| Crystal | Symmetry | System | observed | Functional | V/N [A^3/atom] |
|---|---|---|---|---|---|
| Cd4Bi | P-3m1 | - | - | PET-OMat-S (machine-learned potential) | 26 |
| Sr4SnS5 | R-3m | - | - | PBEsol0 | 26 |
| YTi2S | R3m | - | - | r²SCAN | 20 |
| GaInN2 | R3m | - | - | HISS | 13 |
| In4PAs2Sb | R3m | - | - | r²SCAN | 29 |
| TbNaO2 | I4_1/amd | -1% biaxial strain in the (001) plane | - | PET-OMat-S (machine-learned potential) | 14 |
| tetragonal yttrium orthoniobate | - | - | YNbO4 (C2/c): volume 12.22 Å³/atom (diffraction) | r2SCAN-L | 12 |
| Zn2Ni2Co3FeN2 | Fmmm | - | - | r2SCAN+rVV10 | 10 |
| FeRbS2 | C2/c | - | - | r²SCAN | 27 |
| Sn2Ru | I4/mcm | - | volume 19.37 Å³/atom (diffraction) | r²SCAN | 20 |
| NbFe2In | Fm-3m | - | - | revTPSS | 14 |
| HfZr2 | P6/mmm | -1.5% biaxial strain in the (0001) plane | - | HSE03 | 22 |